Computed values

1. wurtzite ZnTe (P63mc): r2SCAN meta-GGA average volume per atom 28.6 A^3/atom [experiment: volume = 27.59 Å³/atom (diffraction)]
2. In2Mg2S2Se3 (P-3m1, #164): r2SCAN+D3(BJ)-ATM average volume per atom 24.4 A^3/atom
3. AlInBAs3 (Cm, #8): PET-MAD-S 1.6 (machine-learned potential) average volume per atom 21.0 A^3/atom
4. AlGa2BP4 (Amm2, #38): r2SCANh average volume per atom 18.0 A^3/atom